Relaxed structures from a DFT study of AlAs (F-43m) with Si on 1.56% of the As sites (3.4×10²⁰ cm⁻³); periodic array of neutral dopants, at the undoped r2SCAN lattice

They can include metastable forms, forms that only their symmetry keeps from distorting, and reference structures, such as a clean host or a free molecule. Many lattices were held, and may come from another functional.

A doped cell (64 Al, 63 As and 1 Si atoms), relaxed in r2SCAN on the undoped crystal's lattice:
128
Lattice="0 11.3574 11.3574 11.3574 0 11.3574 11.3574 11.3574 0" pbc="T T T"
Al 5.678 5.679 0.001
As 1.415 1.424 1.424
As 4.259 4.259 1.42
As 7.098 7.098 1.42
As 9.934 9.943 1.424
Al 0.002 2.841 2.841
Al 5.678 2.839 2.839
Al 2.841 5.679 2.839
Al 8.519 5.679 2.839
Al 5.678 8.517 2.839
Al 8.517 11.355 2.841
As 4.259 1.42 4.259
As 1.423 4.259 4.259
As 7.098 4.259 4.259
As 4.259 7.098 4.259
As 9.938 7.098 4.259
As 7.098 9.935 4.259
As 12.777 9.938 4.254
As 9.938 12.777 4.258
Al 5.678 0.001 5.679
Al 2.841 2.839 5.679
Al 8.519 2.839 5.679
Al 0.002 5.677 5.677
Al 5.678 5.679 5.679
Al 11.356 5.679 5.679
Al 2.84 8.517 5.686
Al 8.518 8.517 5.679
Al 14.195 8.52 5.677
Al 5.68 11.355 5.677
Al 11.359 11.356 5.677
Al 8.519 14.196 5.68
As 7.098 1.42 7.098
As 4.259 4.259 7.098
As 9.938 4.259 7.098
As 1.415 7.094 7.094
As 7.098 7.098 7.098
As 12.778 7.098 7.098
As 4.263 9.943 7.094
As 9.938 9.939 7.098
As 15.617 9.937 7.098
As 7.098 12.777 7.099
As 12.776 12.777 7.098
As 9.938 15.617 7.099
Al 5.678 2.839 8.517
Al 2.84 5.686 8.517
Al 8.518 5.679 8.517
Al 14.195 5.677 8.52
Al 0.02 8.538 8.538
Al 5.671 8.517 8.517
Al 11.357 8.518 8.518
Al 17.038 8.52 8.52
Al 2.819 11.337 8.538
Al 8.516 11.356 8.52
Al 14.197 11.358 8.518
Al 5.68 14.198 8.52
Al 11.359 14.199 8.52
Al 8.517 17.035 8.52
As 9.934 1.424 9.943
As 7.098 4.259 9.935
As 12.777 4.254 9.938
As 4.263 7.094 9.943
As 9.938 7.098 9.939
As 15.617 7.098 9.937
Si 1.42 9.938 9.938
As 7.093 9.938 9.938
As 12.777 9.938 9.938
As 18.461 9.938 9.938
As 4.263 12.781 9.933
As 9.938 12.777 9.937
As 15.617 12.777 9.939
As 7.098 15.616 9.941
As 12.777 15.622 9.938
As 9.934 18.452 9.933
Al 2.819 8.538 11.337
Al 0.02 11.337 11.337
Al 8.517 2.841 11.355
Al 5.68 5.677 11.355
Al 11.359 5.677 11.356
Al 8.516 8.52 11.356
Al 14.197 8.518 11.358
Al 5.671 11.358 11.358
Al 11.357 11.358 11.358
Al 17.038 11.356 11.356
Al 2.84 14.189 11.358
Al 8.518 14.196 11.359
Al 14.195 14.199 11.356
Al 11.357 17.043 11.358
Al 8.525 19.875 11.358
As 9.938 4.258 12.777
As 7.098 7.099 12.777
As 12.776 7.098 12.777
As 4.263 9.933 12.781
As 9.938 9.937 12.777
As 15.617 9.939 12.777
As 7.098 12.777 12.777
As 12.778 12.777 12.777
As 18.457 12.777 12.777
As 9.938 15.617 12.777
As 15.616 15.617 12.777
As 12.782 18.452 12.781
Al 8.519 5.68 14.196
Al 5.68 8.52 14.198
Al 11.359 8.52 14.199
Al 2.84 11.358 14.189
Al 8.518 11.359 14.196
Al 14.195 11.356 14.199
Al 11.356 14.196 14.196
Al 17.035 14.196 14.196
Al 14.195 17.035 14.198
Al 11.357 19.875 14.189
As 9.938 7.099 15.617
As 7.098 9.941 15.616
As 12.777 9.938 15.622
As 9.938 12.777 15.617
As 15.616 12.777 15.617
As 12.774 15.616 15.616
As 18.456 15.616 15.616
As 15.616 18.456 15.616
Al 8.517 8.52 17.035
Al 11.357 11.358 17.043
Al 14.195 14.198 17.035
Al 17.035 17.037 17.037
As 9.934 9.933 18.452
As 12.782 12.781 18.452
As 15.616 15.616 18.456
As 18.457 18.456 18.456
Al 8.525 11.358 19.875
Al 11.357 14.189 19.875
